First-principles data

| Compound | Space group | System | Theory | Remark | Result | experiment |
|---|---|---|---|---|---|---|
| RbK3SeSO6 | P3m1 | - | r2SCAN | doubtful | directionally averaged hole effective mass (harmonic mean) 6.719 m_0 | - |
| AlZn2SbSO5 | P1 | - | r2SCAN | - | density 5.484 g/cm3; mean nearest-neighbor separation 1.937 Å; a-axis lattice constant 5.211 Å; lattice constant b 5.332 Å; c-axis lattice parameter 5.532 Å; average distance from the Al site to its 5 nearest neighbors 1.976 Å | - |
| CuNiCo4 | F-43m | - | r²SCAN+rVV10 | - | D(E) averaged from about 0.2 eV below to about 0.2 eV above EF 0.912 states/eV per atom; spin polarization near the Fermi level -70.61 %; maximum site-projected spin moment 1.995 Bohr magnetons | - |
| SrAg4Sb2 | R-3m | +3% uniaxial strain along [11-20] | HSE06 | - | atomic volume 24.0 Å^3/atom | unstrained SrAg4Sb2 (R-3m): volume = 23.19 Å³/atom (295 K, diffraction) |
| intermetallic TaIrAuNi | I-4m2 | - | r2SCAN | - | atomic volume 14.7 Å^3/atom | - |
| calcium cadmium oxide (Ca3CdO4) | Pmmm | biaxial ε∥ = -1%, (001) plane | r2SCAN | - | total energy per atom referenced to zero strain 2.135 meV per atom; direction-averaged in-plane stress σip (positive for tension) -2.555 GPa | - |
| Na4TlI5 | Immm | - | LDA | - | directionally averaged hole effective mass (harmonic mean) 0.673 m_0 | - |
| CsCl-type RuSi | Pm-3m | -3.6% uniaxial strain along [111], other dimensions held | HSE06 | - | D(E) averaged from about 0.2 eV below to about 0.2 eV above EF 0.118 states/eV per atom; total energy per atom referenced to zero strain 23.28 meV per atom; σ_uniaxial (tensile > 0) -17.53 GPa | - |